First-principles data

Within DFT-PBE, strontianite (SrCO3) is found to have a C33 of 95.5 GPa, a C44 of 32.7 GPa and a C66 of 22.9 GPa.
cubic Zr3Al (Pm-3m) was studied in DFT-HSE06, where its bulk elastic modulus equals 104 GPa.
Within r2SCANh, alpha-Na2B4O7 is found to have a theoretical E_g (direct) of 6.20 eV.
tetragonal CsAuCl3 perovskite (on the r2SCAN+rVV10 structure) was studied in G0W0@HSE06, where its theoretical E_g (direct) equals 1.46 eV.
hexagonal LiBa4Ta3O12 (P6_3mc) was studied in HSE06, corrected for spin-orbit coupling, where its theoretical band gap equals 4.7 eV.
Within r2SCANh, orthorhombic GdFeO3 is found to have a rigidity modulus μ of the isotropic aggregate of 90.6 GPa, a Young's modulus of a randomly oriented polycrystal of 236 GPa, a ν (polycrystalline) of 0.301, a C11 of 302 GPa, a C12 of 147 GPa and a C13 of 149 GPa.
Within optB88-vdW, half-Heusler TiCoSb (F-43m) is found to have a heat of formation of -0.7 eV per atom.
rock-salt RbCl was studied in DFT (LDA), where its heat of formation equals -2.1 eV per atom. Measurements on it find a formation enthalpy of -430.5 kJ/mol, or -2.231 eV/atom (298 K).
Within DFT-r2SCAN, alpha-SrTa2O6 is found to have an average volume per atom of 13 Å^3/atom. In experiments on it, the volume is 13.12 Å³/atom (diffraction).
Within r2SCAN+rVV10, Ba6SbB3S12 (P21/c) is found to have a lattice parameter along the a axis of 12.895 Å, a b-axis lattice constant of 21.103 Å, a lattice parameter c of 8.396 Å and a β of 101.65 degrees.
rock-salt HfC was studied in r2SCAN0, where its bulk elastic modulus equals 253 GPa. In experiments on it, the bulk modulus is 241 GPa (298 K).
Within r2SCAN0, tetragonal Sr3Cu2Sc2O5S2 (I4/mmm) is found to have a heat of formation of -2.7 eV per atom.
Within QSGW with the vertex, corundum-type Mg4Ta2O9 (P-3c1) (on the r2SCAN structure) is found to have a theoretical band gap of 7.9 eV.
Within rev-vdW-DF2, T′-Nd2CuO4 (remark: 4f moments left out) is found to have a net magnetic moment μ of 0.0 Bohr magnetons per atom.
Within RPBE, rock-salt CaS is found to have a lattice parameter along the a axis of 5.787 Å. When it is measured, a = 5.697 Å.
cubic Laves phase GdAl2 was studied in vdW-DF2, where its Gd spin moment equals 7.13 Bohr magnetons.
Within vdW-DF2, orthorhombic LaNi (Cmcm) is found to have a lattice parameter along the a axis of 3.961 Å, a b-axis lattice constant of 11.266 Å and a lattice parameter c of 4.535 Å. When it is measured, a = 3.907, b = 10.81, c = 4.396 Å (on the paper's own axes).
zinc-blende GaP (F-43m) was studied in r2SCANh, where its highest vibrational frequency at Γ including longitudinal-transverse optical splitting equals 403 cm-1 and its ν_LO(Γ) equals 403 cm-1. As measured, GaP (F-43m) has a zone-centre LO phonon of 402 cm⁻¹ (300 K).
Within DFT (LDA), cubic Ba2YbTaO6 (Fm-3m) is found to have an average volume per atom of 14 Å^3/atom. In experiments on it, the volume is 14.77 Å³/atom (diffraction).
CsBiGeS4 (P21/c) was studied in MS2, where its average volume per atom equals 29 Å^3/atom. In the lab, CsBiGeS4 (P21/c) shows a volume of 28.72 Å³/atom (153 K, diffraction).
marcasite-type RuSb2 was studied in DFT-HSE06, where its lattice parameter along the a axis equals 5.941 Å, its b-axis lattice constant equals 6.677 Å and its lattice parameter c equals 3.178 Å. Experimentally, it has a = 5.951, b = 6.674, c = 3.179 Å (X-ray diffraction, on the paper's own axes).
trigonal BiTeI (P3m1) was studied in DFT-PBEsol (remark: the highest of several in any direction), where its ν_LO(Γ) equals 152 cm-1.
monoclinic Na2CdGe2Se6 (Cc) was studied in B3LYP (remark: it relaxed far from the starting structure), where its average volume per atom equals 31 Å^3/atom. Measurements on it find a volume of 27.11 Å³/atom (296 K, diffraction).
D024 HfPd3 was studied in rev-vdW-DF2, where its average volume per atom equals 16 Å^3/atom. Experimentally, it has a volume of 15.57 Å³/atom (diffraction).
orthorhombic Li2Mo2O5(SeO3)2 (Pmn2_1) was studied in DFT-PBEsol, where its lattice parameter along the a axis equals 8.274 Å, its b-axis lattice constant equals 16.689 Å and its lattice parameter c equals 19.274 Å.
Within RPBE, MnP-type IrSi (Pnma) is found to have a heat of formation of -0.7 eV per atom. Measurements on it find a formation enthalpy of -134 kJ/mol (298 K).
monoclinic SmNbO4 was studied in B3LYP (remark: of the electrons alone, at long wavelengths), where its refractive index equals 2.01 and its birefringence Δn equals 0.0614.
Within MS2, c-Hf3N4 is found to have a rigidity modulus μ of the isotropic aggregate of 150 GPa, a Young's modulus of a randomly oriented polycrystal of 378 GPa, a ν (polycrystalline) of 0.259, a C11 of 475 GPa, a C12 of 155 GPa and a C13 of 155 GPa.
tetragonal Zr2Ga (I4/mcm) was studied in PET-OMATPES (a learned potential that was trained on r2SCAN), at its own relaxed structure and not DFT's, where its heat of formation equals -0.5 eV per atom. As measured, it has a formation enthalpy of -160.2 kJ/mol (powder, high-temperature direct synthesis calorimetry).
Within DFT-PBE, B32 LiIn is found to have an average volume per atom of 21 Å^3/atom. In experiments on it, the volume is 19.53 Å³/atom (diffraction).
Within BLYP, triclinic BaZnP2O7 (P-1) is found to have a heat of formation of -2.4 eV per atom.
sapphire (Al2O3) was studied in PBE0, where its heat of formation equals -3.2 eV per atom. Experiment gives Al2O3 (R-3c) a formation enthalpy of -1675.7 kJ/mol (corundum, single crystal, 298.15 K, combustion calorimetry).